We ran DFT-PBEsol on CoCu [P3m1] and found that its magnetic moment is 0.80 Bohr magnetons per atom. Measurements on unstrained Li2GeTeO6 (R3) find a band gap of 4.65 eV (powder, diffuse reflectance). When Li2GeTeO6 [R3] (-0.5% biaxial strain in the (11-20) plane) is calculated with PBE+D3(BJ), the calculated energy gap is 1.74 eV. When unstrained WB4 (P63/mmc) is measured, the density is 10.158 g/cm³. When WB4 (tungsten tetraboride) [Immm] (biaxial ε_∥ = -0.75%, (001) plane) is calculated with DFT-PBEsol, the lattice constant a is 2.935 Å, the unit cell dimension b is 4.915 Å, the c is 5.782 Å, the ρ_calc is 9.041 g/cc, the mean nearest-neighbour distance is 1.872 Å and the shortest bond length from B to its first coordination sphere is 1.790 Å. We ran DFT-PBE on CrTiC2 [Fd-3m] and found that its magnetic moment is 0.22 Bohr magnetons per atom. When MoZnSr2O6 [Fm-3m] (-1% [001] uniaxial strain) is calculated with HSE03, the calculated minimum direct band gap is 3.506 eV. When Se3Cl2 [P21/c] is calculated with PBE+D3(BJ) (remark: doubtful), the hole effective mass (harmonic mean over directions) is 1.881 m0. We ran DFT-r2SCAN on Ga2AlN2Sb [P3m1] and found that its ρ_calc is 5.341 g/cc, its mean nearest-neighbour distance is 2.070 Å, its lattice constant a is 3.138 Å, its c is 11.53 Å and its mean distance between the nitrogen site and the 4 closest atoms is 1.935 Å. We ran BLYP on tetragonal SrZrO3 [I4/mcm] (remark: doubtful) and found that its hole effective mass (harmonic mean over directions) is 2.401 m0. Experiment gives InAs (F-43m) a volume of 27.79 Å³/atom (diffraction). When 2H-indium monoarsenide is calculated with GFN1-xTB (tight binding), the atomic volume is 28.1 A^3/atom. When AlGa3N4 [Cm] is calculated with GFN1-xTB (tight binding), the atomic volume is 12.8 A^3/atom. We ran TPSS on Au6Rb4S5 [P31m] and found that its calculated minimum direct band gap is 2.375 eV. When ordered W0.5Mo0.5Se2 [P-6m2] (biaxial ε_∥ = +2.4%, (0001) plane) is calculated with PBE+D3(BJ), the strain component in the direction normal to (0001) is -0.917 %. When SbI2 [I4/mmm] is calculated with vdW-DF-cx, the density of states N(E) averaged over approximately E_F ± 0.2 eV is 0.578 states/eV per atom, the average v_F is 5.468 10⁵ m/s, the Drude ħω_p (rms average over x, y and z) is 3.998 eV, the ω_p (basal plane) is 4.427 eV, the Drude ħω_p (c-axis component) is 2.959 eV and the ρ × λ (directional average) is 18.04 10⁻¹⁶ Ω m². When SnZnCs6S6 [Cm] is calculated with DFT-PBEsol, the atomic volume is 35.4 A^3/atom. When CoNiGeSi [P4mm] (-1.5% biaxial strain in the (100) plane) is calculated with DFT-PBEsol, the density of states N(E) averaged over approximately E_F ± 0.2 eV is 0.516 states/eV per atom, the average v_F is 3.257 10⁵ m/s, the strain energy E_s is 2.685 meV per atom and the half-trace of the in-plane stress tensor (compression negative) is -2.343 GPa. When NbCoSe4 [P-6m2] (biaxial ε_∥ = -1.5%, (0001) plane) is calculated with rev-vdW-DF2, the density of states N(E) averaged over approximately E_F ± 0.2 eV is 0.725 states/eV per atom, the strain energy E_s is 5.136 meV per atom and the half-trace of the in-plane stress tensor (compression negative) is -2.838 GPa.